Computed values

NbTaC in P-3m1
functional: r2SCAN meta-GGA
lattice constant a: 3.123 Å
lattice constant c: 9.926 Å
density: 11.32 g/cm³
mean distance to the nearest neighbour: 2.194 Å

TaWMo2Se8 in P-6m2
functional: PBE+D3(BJ)
lattice constant a: 3.317 Å
lattice constant c: 25.39 Å
density: 8.159 g/cm³
mean distance to the nearest neighbour: 2.547 Å
shortest distance from W to its first shell of neighbours: 2.542 Å
longest distance from W to its first shell of neighbours: 2.542 Å

Au2LiK in P4/mmm, at 2 GPa
functional: GGA-PBEsol
lattice constant a: 3.119 Å
lattice constant c: 7.809 Å
density: 9.616 g/cm³
mean distance to the nearest neighbour: 2.770 Å
mean distance from the K site to its 12 nearest neighbours: 3.227 Å

Mo3Fe3Sn2 in Amm2, -2.4% uniaxial strain along [001]
functional: GGA-PBEsol
lattice constant a: 4.493 Å
lattice constant b: 5.561 Å
lattice constant c: 9.629 Å
density: 9.564 g/cm³
mean distance to the nearest neighbour: 2.583 Å
shortest distance from Sn to its first shell of neighbours: 2.700 Å

delta-MoN in P63mc, -1% biaxial strain in the (0001) plane
functional: GGA-PBE
lattice constant a: 5.696 Å
lattice constant c: 5.694 Å
density: 9.131 g/cm³
mean distance to the nearest neighbour: 2.144 Å
shortest distance from N to its first shell of neighbours: 2.127 Å
longest distance from N to its first shell of neighbours: 2.223 Å
measured: unstrained MoN (hexagonal): density = 9.18 g/cm³ (theoretical (full) density); unstrained MoN (hexagonal, N superlattice, P63mc): a = 5.725, c = 5.608 Å

AlGa4InN6 in P3m1
functional: GGA-PBE
lattice constant a: 3.259 Å
lattice constant c: 15.99 Å
density: 5.698 g/cm³
mean distance to the nearest neighbour: 1.967 Å

KCsH2F4 in I422, ε_biax = +2.4% in the (001) plane
functional: GGA-PBEsol
lattice constant a: 6.067 Å
lattice constant c: 7.204 Å
density: 3.131 g/cm³
mean distance to the nearest neighbour: 1.606 Å
shortest distance from Cs to its first shell of neighbours: 2.972 Å
longest distance from Cs to its first shell of neighbours: 2.972 Å

BaSrCuO3 in Imm2
functional: DFT-LDA
lattice constant a: 3.609 Å
lattice constant b: 3.978 Å
lattice constant c: 12.60 Å
density: 6.176 g/cm³
mean distance to the nearest neighbour: 2.127 Å

Rb2SeCl3I3 in R3m, at 2 GPa
functional: GGA-PBEsol
lattice constant a: 7.428 Å
lattice constant c: 17.49 Å
density: 4.393 g/cm³
mean distance to the nearest neighbour: 2.795 Å
shortest distance from Cl to its first shell of neighbours: 2.457 Å
longest distance from Cl to its first shell of neighbours: 2.457 Å

WN in P63mc, ε_biax = +1.5% in the (0001) plane
functional: GGA-PBEsol
lattice constant a: 2.930 Å
lattice constant c: 6.343 Å
density: 13.93 g/cm³
mean distance to the nearest neighbour: 1.982 Å
shortest distance from N to its first shell of neighbours: 1.982 Å
longest distance from N to its first shell of neighbours: 2.068 Å
measured: unstrained WN (phase not stated): density = 15940 kg/m³

Ga3Pt5 in Cmmm, at 15 GPa
functional: GGA-PBE
lattice constant a: 7.374 Å
lattice constant b: 7.912 Å
lattice constant c: 3.915 Å
density: 17.22 g/cm³
mean distance to the nearest neighbour: 2.588 Å
shortest distance from Pt to its first shell of neighbours: 2.498 Å
measured: Ga3Pt5 (Cmmm): a = 7.44, b = 8.031, c = 3.948 Å (diffraction, on the paper's own axes)

SnSiC2 in P-4m2, ε_biax = +1.5% in the (110) plane
functional: GGA-PBEsol
lattice constant a: 3.309 Å
lattice constant c: 4.790 Å
density: 5.412 g/cm³
mean distance to the nearest neighbour: 1.993 Å
shortest distance from Si to its first shell of neighbours: 1.939 Å
longest distance from Si to its first shell of neighbours: 1.939 Å

Cu2AgSb in P3m1, +1.5% [11-20] uniaxial strain
functional: GGA-PBE
lattice constant a: 4.346 Å
lattice constant c: 12.82 Å
density: 8.391 g/cm³
mean distance to the nearest neighbour: 2.627 Å
shortest distance from Ag to its first shell of neighbours: 2.549 Å
longest distance from Ag to its first shell of neighbours: 3.263 Å

SnTiPb2O6 in P4mm
functional: GGA-PBEsol
lattice constant a: 3.992 Å
lattice constant c: 8.174 Å
density: 8.627 g/cm³
mean distance to the nearest neighbour: 2.080 Å
shortest distance from O to its first shell of neighbours: 1.816 Å
longest distance from O to its first shell of neighbours: 2.105 Å

AlPO4 in I-4, ε_biax = -2% in the (001) plane
functional: r2SCAN meta-GGA
lattice constant a: 4.897 Å
lattice constant c: 7.453 Å
density: 2.266 g/cm³
mean distance to the nearest neighbour: 1.563 Å
shortest distance from O to its first shell of neighbours: 1.528 Å
longest distance from O to its first shell of neighbours: 1.528 Å
measured: unstrained AlPO4 (I-4): a = 4.85, c = 6.6 Å (diffraction); unstrained AlPO4 (phase not stated): density = 2.59 g/cm³ (288 to 298 K)

GeGa2Te4 in R-3m, at 3 GPa
functional: r2SCAN+D3(BJ)
lattice constant a: 3.871 Å
lattice constant c: 40.63 Å
density: 6.827 g/cm³
mean distance to the nearest neighbour: 2.728 Å
shortest distance from Ge to its first shell of neighbours: 2.799 Å
longest distance from Ge to its first shell of neighbours: 2.799 Å

MoSeTe in P63mc
functional: PBE+D3(BJ)
lattice constant a: 3.386 Å
lattice constant c: 13.17 Å
density: 7.685 g/cm³
mean distance to the nearest neighbour: 2.596 Å

GaB2N2P in P3m1, at 10 GPa
functional: DFT-LDA
lattice constant a: 2.935 Å
lattice constant c: 7.307 Å
density: 4.580 g/cm³
mean distance to the nearest neighbour: 1.624 Å
shortest distance from P to its first shell of neighbours: 1.853 Å
longest distance from P to its first shell of neighbours: 1.853 Å

Sn2PtFe9 in Cmmm
functional: GGA-PBEsol
lattice constant a: 5.258 Å
lattice constant b: 15.78 Å
lattice constant c: 3.739 Å
density: 10.01 g/cm³
mean distance to the nearest neighbour: 2.597 Å
shortest distance from Pt to its first shell of neighbours: 2.607 Å

NiMnVSi in F-43m, at 16 GPa
functional: GGA-PBE
lattice constant a: 5.573 Å
density: 7.393 g/cm³
mean distance to the nearest neighbour: 2.413 Å

Al2Ni3Pt3 in Pmmm, ε_biax = +2.4% in the (001) plane
functional: GGA-PBE
lattice constant a: 3.729 Å
lattice constant b: 3.930 Å
lattice constant c: 7.377 Å
density: 12.52 g/cm³
mean distance to the nearest neighbour: 2.590 Å
shortest distance from Al to its first shell of neighbours: 2.559 Å

Ca3PbF8 in Cmmm
functional: GGA-PBE
lattice constant a: 7.965 Å
lattice constant b: 11.32 Å
lattice constant c: 3.974 Å
density: 4.443 g/cm³
mean distance to the nearest neighbour: 2.402 Å

NbZrCN in P4/mmm, at 4 GPa
functional: GGA-PBEsol
lattice constant a: 3.155 Å
lattice constant c: 4.512 Å
density: 7.771 g/cm³
mean distance to the nearest neighbour: 2.231 Å
shortest distance from Zr to its first shell of neighbours: 2.231 Å
longest distance from Zr to its first shell of neighbours: 2.256 Å

MnRb2Se2 in Ibam
functional: GGA-PBE
lattice constant a: 7.377 Å
lattice constant b: 13.90 Å
lattice constant c: 6.698 Å
density: 3.713 g/cm³
mean distance to the nearest neighbour: 2.954 Å
shortest distance from Mn to its first shell of neighbours: 2.576 Å
measured: a = 7.352, b = 13.711, c = 6.574 Å (diffraction, on the paper's own axes)